{"compound": "WNiPt(015) surface", "space_group": "Imm2", "system": "without spin polarization", "method": "r²SCAN", "surface energy [J/m2]": 2.87}
{"compound": "LaFeGe2O7", "space_group": "P3221", "method": "r2SCAN+U", "bulk modulus [GPa]": 96}
{"compound": "PbGaSbO4", "space_group": "P42/m", "method": "r²SCAN", "bulk modulus [GPa]": 77}
{"compound": "Pd9Zn8Si2", "space_group": "P4/mmm", "method": "r²SCAN", "net magnetic moment [μB/atom]": 0.00}
{"compound": "RaCaTi2O6", "space_group": "Pm-3m", "method": "r2SCAN+rVV10", "volume [Å³/atom]": 12.3}
{"compound": "cubic SrSnO3", "space_group": "Pm-3m", "measured": "SrSnO3 (Pnma): volume = 13.13 Å³/atom (diffraction)", "method": "r²SCAN", "volume [Å³/atom]": 13.4}
{"compound": "Eu3IrC4", "space_group": "C2/m", "system": "(100) surface", "method": "r2SCAN+rVV10", "work function [eV]": 2.05}
{"compound": "In2P2Se3S5", "space_group": "P21", "method": "HSE06+D3", "calculated least direct gap [eV]": 3.11, "calculated band gap with spin-orbit coupling [eV]": 2.85, "density [g/cm³]": 3.91, "energy above competing phases [meV/atom]": 26}
{"compound": "TaIr4Ge", "space_group": "P21/m", "method": "r²SCAN", "bulk modulus [GPa]": 299}
{"compound": "Ho2ScRu2Si3", "space_group": "C2/m", "method": "r²SCAN", "density [g/cm³]": 7.56, "energy above competing phases [meV/atom]": 20, "states at Fermi level [per eV per atom]": 0.37}
{"compound": "NdPtSn", "space_group": "P-62m", "method": "r²SCAN", "bulk modulus [GPa]": 110}
{"compound": "ScPt5Ge", "space_group": "P4/mmm", "method": "r²SCAN", "density [g/cm³]": 16.09, "energy above competing phases [meV/atom]": -36, "cohesive energy [eV/atom]": 6.04, "states at Fermi level [per eV per atom]": 0.29}
{"compound": "Hg2(HF)(OH)2F2(001) surface", "space_group": "P21", "method": "HSE06, as a correction to r2SCAN+rVV10", "ionisation energy by HSE06 [eV]": 7.70, "electron affinity by HSE06 at the most stable face [eV]": 4.69}
{"compound": "Hf3P2S2(010) surface", "space_group": "Cmmm", "method": "r²SCAN", "adsorption energy of whole NH3 in r2SCAN [eV]": -1.30}
{"compound": "Sr4CuSbTe3", "space_group": "P63/mmc", "system": "V_{Te} (q = 0)", "method": "r2SCAN+rVV10", "change of the net moment by a vacancy [μB]": 0.00}
{"compound": "FeCoAl2(100) surface", "space_group": "I4/mmm", "method": "r²SCAN", "work function [eV]": 4.82}
{"compound": "ScRu2Ga", "space_group": "P4/mmm", "system": "(112) surface", "method": "r²SCAN", "work function [eV]": 3.94}
{"compound": "PbHfO4", "space_group": "Cmmm", "method": "r2SCAN+rVV10", "volume [Å³/atom]": 13.2}
{"compound": "Zr5Bi3(11-20) surface", "space_group": "P63/mcm", "method": "r2SCAN+rVV10", "surface energy [J/m2]": 1.23}
{"compound": "Cs2RuRh3Sb4", "space_group": "C222", "method": "r2SCAN+rVV10", "energy above competing phases [meV/atom]": 2, "states at Fermi level [per eV per atom]": 0.23}
{"compound": "CsPr5Ru9Ir3Si10Sb2", "space_group": "Pmm2", "method": "r²SCAN", "shear modulus [GPa]": 54, "Young's modulus [GPa]": 137}
{"compound": "LuAlO3", "space_group": "P63/mmc", "method": "r²SCAN", "formation energy [eV/atom]": -3.53}
{"compound": "InGa3O6", "space_group": "Cm", "system": "interstitial H", "method": "the study of a defect (r2SCAN, against HSE06's band edges)", "defect's formation energy in mid-gap, under the growth that favours it [eV]": -0.51}
{"compound": "ordered Sn0.125Si0.875", "space_group": "P63mc", "method": "r2SCAN+rVV10", "formation energy [eV/atom]": 0.07}